DFT (PBE) run on pyrite-type CdS2 (Pa-3) finished: calculated largest spacing between adjacent energy levels near the Fermi level = 1.193 eV, calculated energy gap between occupied and unoccupied states = 1.193 eV
PBE+D3(BJ) run on Al2SeS (P-6m2, no. 187), C dopant on an Al site (next to 1 Al and 3 S), 1 in every 16 substituted (remark: doubtful) finished: total magnetic moment per cell = 0.125 Bohr magnetons, maximum site-projected spin moment = 0.020 Bohr magnetons
vdW-DF run on HfTaSSe3 (Cm) finished: density of states N(E) averaged over approximately E_F ± 0.2 eV = 0.351 states/eV per atom
DFT (PBEsol) run on GaAlAs2 (P3m1, no. 156) finished: lattice constant a = 4.010 Å, unit-cell edge length c = 19.81 Å
SevenNet-0 (machine-learned potential) run on Co6PdPtSi8 (R3, no. 146) finished: C44 = 67.94 GPa, maximum zone-centre vibrational frequency of the computational cell = 409.6 cm⁻¹, ΔE_mix vs. R3 Co3PdSi4 and R3 Co3PtSi4 = 0.704 meV/atom, Poisson's ratio from the Hill-averaged bulk and shear moduli = 0.359, speed of sound (longitudinal, polycrystalline) = 6.019 km/s, polycrystalline shear wave velocity = 2.824 km/s
r2SCAN meta-GGA run on trigonal selenium (P3_121, no. 152), substitutional As atom, 1 in every 27 substituted finished: calculated largest spacing between adjacent energy levels near the Fermi level = 0.514 eV, calculated energy gap between occupied and unoccupied states = 0.000 eV [experiment: undoped Se (hexagonal selenium, P3121): band gap = 1.8 eV (quoted experimental value)]
DFT (PBE) run on Y2AlInN4 (Pmm2, no. 25) (remark: doubtful: it includes the strain energy of another functional's geometry) finished: ΔE_mix vs. Pmmm Y3InN4 and Pmmm Al3InN4 = 99.39 meV/atom
PET-OMAD-S (machine-learned potential) run on ScGaN2 (P3m1, no. 156), (11-20) facet, film thickness 5.0 Å finished: surface formation energy = 1.52 J m⁻²
DFT (PBEsol) run on Mg2Ag, (001) film, about 10 Å thick, with Zn for the outermost Mg finished: work function Φ = 3.87 eV
DFT (PBE) run on zinc tantalate (C2, no. 5), (001) facet, film thickness 17.5 Å finished: calculated direct band gap = 3.931 eV [experiment: bulk ZnTa2O6 (Pbcn): band gap = 4.36 eV]
HSEsol run on TaVO5 (P2_1/m, no. 11) finished: calculated band gap = 3.06 eV
HSE06@PBE run on AgInPt3O8 (R3m, no. 160), neutral vacant O site (site 4 of 4), supercell of 26 atoms finished: calculated largest spacing between adjacent energy levels near the Fermi level = 1.640 eV, calculated energy gap between occupied and unoccupied states = 1.640 eV
PBE0 run on InGa3Se3S (P3m1, no. 156), neutral vacant Se site (site 1 of 3), supercell of 32 atoms finished: calculated largest spacing between adjacent energy levels near the Fermi level = 1.726 eV, calculated energy gap between occupied and unoccupied states = 1.726 eV
RPBE run on Si2GeN4 (P2_1/m, no. 11), S dopant on a N site (site 2 of 4), 1 in every 16 substituted (remark: doubtful: it includes the strain energy of another functional's geometry) finished: energy of substitution = 4.13 eV
PBE+D3 run on Sn2CGe (P-4m2, no. 115) finished: density of states N(E) averaged over approximately E_F ± 0.4 eV = 0.186 states/eV per atom
vdW-DF-cx run on GeSi2 (C2/m), (001) surface, 19.2 Å film, hydrogen-capped finished: VBM depth below vacuum = 4.47 eV
PW91 run on In5AlN6 (P3m1), Sn substituting for In (site 1 of 5), 1 in 15 finished: calculated energy gap between occupied and unoccupied states = 0.000 eV
DFT (PBE) run on Ti3CN2 (P-3m1) finished: density of states N(E) averaged over approximately E_F ± 0.4 eV = 0.372 states/eV per atom
DFT (PBE) run on Mo4O2Se3Te3 (Pm, no. 6) (remark: doubtful: it includes the strain energy of another functional's geometry) finished: ΔH_f = -0.58 eV/atom
r²SCAN+D4 run on rhombohedral bismuth selenide (R-3m, no. 166), 2D sheet, thickness 1 layer finished: electron affinity = 4.92 eV
SevenNet-l3i5 (machine-learned potential) run on GaAl3O6 (R3, no. 146), Zn dopant on a Ga site, 1 in every 4 substituted finished: energy of substitution = 2.36 eV
DFT-LDA run on HfZr3S8 (P-3m1, no. 164), 2D sheet, 2-layer slab finished: electron affinity = 5.64 eV
rSCAN run on lonsdaleite-type tin, (0001) facet, 3.8 Å slab, dangling bonds saturated with H finished: electron affinity = 4.11 eV
r2SCAN meta-GGA run on TiIrBr6 (C2/c, no. 15) finished: maximum site-projected spin moment = 0.785 Bohr magnetons
DFT-LDA run on FeNiB2 (Pmn2_1, no. 31), (010) facet, film thickness 10.1 Å (remark: doubtful) finished: work function Φ = 4.79 eV
DFT-LDA run on TaMoS4 (P-6m2, no. 187), Cl dopant on a S site (next to 3 Mo), doped with 25% chlorine finished: density of states N(E) averaged over approximately E_F ± 0.4 eV = 0.674 states/eV per atom
r2SCAN meta-GGA run on yttrium orthoaluminate (R-3c, no. 167), (11-20) facet, film thickness 5.3 Å finished: surface formation energy = 1.41 J m⁻²
RPBE run on MgAgN (Pnma, no. 62), (010) facet, film thickness 5.4 Å finished: surface formation energy = 0.96 J m⁻²
MACE-MPA-0 (machine-learned potential) run on La2O2Se (P-3m1), As substituting for Se, 1 in 6 finished: energy of substitution = 2.32 eV
DFT (PBEsol) run on Al2SbAs (Pmn21) finished: compression modulus = 62 GPa
DFT (PBE) run on RuPdSi4 (R-3m) finished: lattice constant a = 4.037 Å, unit-cell edge length c = 20.02 Å
r2SCAN meta-GGA run on PtNiGeSi (P2_1/m, no. 11) finished: density of states N(E) averaged over approximately E_F ± 0.2 eV = 0.351 states/eV per atom